{"formula": "C1 Ca4 N4", "sg": "Pnma, no. 62", "xc": "r²SCAN", "high-frequency relative permittivity": 4.58, "ionic permittivity": 10.2, "refractive index n": 2.14, "birefringence Δn": 0.080, "sub-gap reflectivity R": 0.132, "electronic polarizability volume [Å³ per formula unit]": 18.2}
{"formula": "CuNbO3F", "sg": "P-1", "xc": "r2SCAN and HSE06", "high-frequency relative permittivity": 3.93, "ionic permittivity": 8.31, "refractive index n": 1.98, "birefringence Δn": 0.211, "sub-gap reflectivity R": 0.108, "electronic polarizability volume [Å³ per formula unit]": 8.84}
{"formula": "Hf1 Mg1 O3", "sg": "R-3, no. 148", "xc": "HSE", "high-frequency relative permittivity": 3.56, "refractive index n": 1.89, "birefringence Δn": 0.119, "sub-gap reflectivity R": 0.094, "electronic polarizability volume [Å³ per formula unit]": 6.30}
{"formula": "alpha-Ge3N4", "observed": "Ge3N4 (Fd-3m): refractive index = 2.4 (Brillouin scattering combined with laser ultrasonics)", "xc": "HSE", "high-frequency relative permittivity": 4.55, "refractive index n": 2.13, "birefringence Δn": 0.010, "sub-gap reflectivity R": 0.131, "electronic polarizability volume [Å³ per formula unit]": 11.2}
{"formula": "Ba4 Hf5 O15 Sr1", "sg": "R-3m, no. 166", "xc": "r²SCAN", "remark": "has imaginary modes", "high-frequency relative permittivity": 4.28, "refractive index n": 2.07, "birefringence Δn": 0.001, "sub-gap reflectivity R": 0.121, "electronic polarizability volume [Å³ per formula unit]": 45.1, "highest polar LO phonon frequency [1/cm]": 825}
{"formula": "O8 Te3 Zr1", "sg": "Ia-3, no. 206", "xc": "HSE", "high-frequency relative permittivity": 4.10, "refractive index n": 2.02, "birefringence Δn": 0.000, "sub-gap reflectivity R": 0.115, "electronic polarizability volume [Å³ per formula unit]": 22.4}
{"formula": "AgMg3(CO3)4", "sg": "C2", "xc": "r2SCAN and HSE06", "high-frequency relative permittivity": 3.76, "ionic permittivity": 4.55, "refractive index n": 1.94, "birefringence Δn": 0.503, "sub-gap reflectivity R": 0.102, "electronic polarizability volume [Å³ per formula unit]": 23.1}
{"formula": "Au2 O16 S4 Y1", "sg": "C2/m, no. 12", "xc": "r2SCAN and HSE06", "high-frequency relative permittivity": 3.04, "ionic permittivity": 4.64, "refractive index n": 1.74, "birefringence Δn": 0.299, "sub-gap reflectivity R": 0.073, "electronic polarizability volume [Å³ per formula unit]": 30.8}